## ScInTe3 (Cmc21), -4.5% uniaxial strain along [100], other dimensions held
HSE06+D3 results
calculated minimum direct band gap: 1.179 eV
total energy per atom referenced to zero strain: 14.23 meV/atom
longitudinal stress in uniaxial tension (+) or compression (−): -3.061 GPa

## MgTe (F-43m)
hybrid DFT (HSE06) results
calculated minimum direct band gap: 3.255 eV
hole conductivity effective mass (directional harmonic mean): 0.426 m_0
measured: band gap 3.5 eV (quoted in the Experimental column of Table 1)

## Ti2RuNiBi2 (I-42d, no. 122)
DFT (PBEsol) results
cell volume per atom: 19 Å³/atom

## NaMnPO5 (P-1, no. 2)
DFT (r2SCAN) results
cell volume per atom: 10 Å³/atom

## ordered In0.75Ga0.25As0.5Sb0.5 (Pmm2, no. 25), -1.5% (001) biaxial strain
DFT (r2SCAN) results
first-shell As bond distance (max.): 2.657 Å
ε_zz (z normal to the (001) plane): 1.524 %

## U2PdC2 (I4/mmm, no. 139)
DFT (PBEsol) results
transverse elastic wave velocity in the polycrystal: 1.819 km s⁻¹
θ_D^el: 248.1 K

## Sr3MnN3 (P6_3/m, no. 176), -0.5% (0001) biaxial strain
DFT (r2SCAN) results
lattice parameter a: 7.631 Å
lattice constant c: 5.278 Å
crystallographic density D_x: 4.489 g/cm³
nearest-neighbor distance averaged over all atoms: 2.126 Å
minimum first-shell distance around Sr: 2.640 Å
first-shell Sr bond distance (max.): 2.815 Å
measured: unstrained Sr3MnN3 (P63/m): a = 7.642 Å

## C4H4N2O3 (P-1, no. 2)
HSE06+D3 results
calculated bandgap energy: 3.8 eV

## IrMo4Al5 (P4/mmm, no. 123)
hybrid DFT (HSE06) results
calculated bandgap energy: 0.0 eV

## C6H10S2 (P2_1/c, no. 14), +0.75% (001) biaxial strain
HSE06+D3 results
electron effective mass m*: 0.86 m_0

## VMnCoPd (Pmmm, no. 47), in the unit cell of VMnCoNi
DFT (PBEsol) results
remark: doubtful
magnetic moment per atom: 0.3 Bohr magnetons per atom

## Ta4Zr3W (P4/mmm, no. 123)
PET-OMAD-S (machine-learned potential) results
VRH shear modulus G: 27.22 GPa
VRH-averaged elastic modulus E: 76.41 GPa
elastic tensor component C11: 177.6 GPa
elastic tensor component C12: 139.8 GPa
elastic tensor component C13: 102.7 GPa
elastic tensor component C33: 156.4 GPa

## Cu2GaAsSe4 (I-4, no. 82)
DFT (PBEsol) results
hole conductivity effective mass (directional harmonic mean): 0.651 m_0
median photon energy hν for optical transitions: 2.162 eV

## RuPd4NiSi3 (Amm2, no. 38)
hybrid DFT (HSE06) results
enthalpy of formation: -0.7 eV per atom

## VTi5ZrN7 (R3m)
DFT (r2SCAN) results
enthalpy of formation: -1.8 eV per atom

## Ag2CrSe2F (Pmmn, no. 59), magnetic moments reversed on every other (010) plane
DFT (r2SCAN) results
magnetic moment per atom: 0.0 Bohr magnetons per atom

## rocksalt yttrium monotelluride
DFT (r2SCAN) results
crystallographic density D_x: 6.135 g/cm³
nearest-neighbor distance averaged over all atoms: 3.083 Å
lattice parameter a: 6.166 Å
average nearest-neighbor distance at the 6-coordinate Te site: 3.083 Å
measured: a = 6.095 Å (NaCl type)

## sphalerite-type cadmium selenide, +2.4% (110) biaxial strain
SCAN results
hole conductivity effective mass (directional harmonic mean): 0.209 m_0
total energy per atom referenced to zero strain: 7.591 meV/atom
half-trace of the in-plane stress tensor (compression negative): 1.892 GPa
measured: unstrained CdSe (P63mc): hole mass 0.6 m_e (density-of-states)

## WV2SnS8 (P2/m, no. 10)
BEEF-vdW results
remark: doubtful: it relaxed to a cell whose proportions differ from the given one's by over 8%
enthalpy of formation: -0.6 eV per atom

## SrCoNi3O8 (R-3m, no. 166)
PBEsol+DMFT results
largest persistent d-electron local moment in the paramagnet: 0.354 Bohr magnetons
largest equal-time local magnetic moment of any d shell: 1.241 Bohr magnetons
quasiparticle mass enhancement: 1.510

## Pd2Ni2GeTa (P4mm, no. 99)
DFT (r2SCAN) results
calculated bandgap energy: 0.0 eV

## ordered MnTa0.5Nb0.5O4 (P2, no. 3)
DFT (PBEsol) results
calculated bandgap energy: 0.0 eV

## CsInCl3 (R-3, no. 148)
DFT (PBEsol) results
calculated bandgap energy: 1.4 eV
measured: CsInCl3 (charge-ordered distorted double perovskite, I4/m): optical gap 2.9 eV (300 K, optical absorbance in diamond anvil cell)

## Zr2TiSn2Se10 (P3m1, no. 156)
rev-vdW-DF2 results
cell volume per atom: 25 Å³/atom

## AlBiS (Cmc2_1, no. 36), -2% (001) biaxial strain
DFT (r2SCAN) results
density of states N(E) averaged over approximately E_F ± 0.2 eV: 0.122 states/eV per atom
half-trace of the in-plane stress tensor (compression negative): -1.996 GPa

## Sc3Ni4Zn2 (C2/m, no. 12)
MACE-MPA-0 (machine-learned potential) results
cell volume per atom: 15 Å³/atom

## C7H3ClN2O2 (P-1, no. 2)
HSE06+D3(BJ) results
remark: doubtful
hole conductivity effective mass (directional harmonic mean): 3.249 m_0

## hafnium trisulfide (P2_1/m, no. 11), [100] axis strained uniaxially by -3%
TASK results
hole conductivity effective mass (directional harmonic mean): 0.776 m_0

## CoNi2Al (P4/mmm, no. 123), in the unit cell of CoNi2Ga
DFT (PBEsol) results
M_orb for the most magnetic atomic species: 0.087 Bohr magnetons

## silver yttrium molybdate (P-3m1, no. 164)
r2SCAN+rVV10 results
remark: doubtful
electron effective mass m*: 2.07 m_0

## rock-salt SrO (Fm-3m), +1% biaxial strain in the (110) plane
hybrid DFT (HSE06) results
calculated minimum direct band gap: 4.875 eV
hole conductivity effective mass (directional harmonic mean): 0.965 m_0
total energy per atom referenced to zero strain: 2.105 meV/atom
half-trace of the in-plane stress tensor (compression negative): 1.872 GPa
measured: unstrained SrO (NaCl type, Fm-3m): smallest direct gap 5.79 eV (single crystal, 2 K, direct gap at X point)

## zirconium disulfide (P6_3mc, no. 186), -0.5% (0001) biaxial strain
HSE06+D3 results
ε_zz (z normal to the (0001) plane): 0.238 %